Computed values

compound  space group  case  experiment  method  remark  result
Sr₆S₅Te  C2/m  -  -  r²SCAN  without LO-TO splitting  highest zone-center phonon frequency 245 cm⁻¹
NaIrS₂  P3̄m1  -  -  PBEsol  doubtful  static dielectric constant 12.3
TiN  -  -  volume = 9.49 Å³/atom (diffraction)  SCAN+rVV10  -  volume 9.5 Å³ per atom
Sr5Se4Te  Immm  +2.4% uniaxial strain along [001]  -  r2SCAN0  -  calculated smallest direct gap 3.795 eV
In  I4/mmm  -  volume = 25.49 Å³/atom (diffraction)  vdW-DF3-opt2  -  volume 26.7 Å³ per atom
K2CaHfS4  P2/m  -  -  BEEF-vdW  -  bulk modulus 43 GPa
CaCuGa₆  P4/mmm  -  -  PBEsol  -  bulk modulus 70 GPa
ordered Sr₀.₅Ca₀.₅ClBr  P1̄  -  -  r²SCAN  without LO-TO splitting  highest zone-center phonon frequency 221 cm⁻¹